Calculated properties

crystal & space group & system & theory & result & expt. \\
\hline
VKTeO$_6$ & Cc & temperature: 300 & HSE & lattice contribution to the thermal conductivity at 300 K, maximum over all directions (Boltzmann transport, HSE06) 1.54 W/(m K); average lattice thermal conductivity without isotope scattering at 300 K from the Boltzmann transport equation using HSE06 1.40 W/(m K); HSE06-BTE ratio of four-phonon to total scattering for heat-conducting modes at T = 300 K 15.9 %; Λ$_{50}$ at 300 K (phonon BTE, HSE06) 1.4 nm; κ$_{ph}$(300 K) along a from HSE06 Boltzmann transport calculations 1.27 W/(m K); lattice thermal conductivity along the b axis at 300 K from the Boltzmann transport equation with HSE06 1.38 W/(m K) & - \\
cadmium zinc selenide CdZn$_3$Se$_4$ & P6$_3$mc & (10$\bar{1}$0) face & r²SCAN+rVV10 & surface formation energy 0.47 J/m² & - \\
Ni-Pb compound NiPb$_2$ & P4$_2$/mnm & - & r²SCAN, from the optical spectrum & conduction-electron plasma energy 5.33 eV & - \\
calcium hafnium oxide Ca$_2$Hf$_7$O$_{16}$ & R$\bar{3}$ & - & r²SCAN & cell volume per atom 12.2 Å³/atom & volume 12.21 Å³/atom (diffraction) \\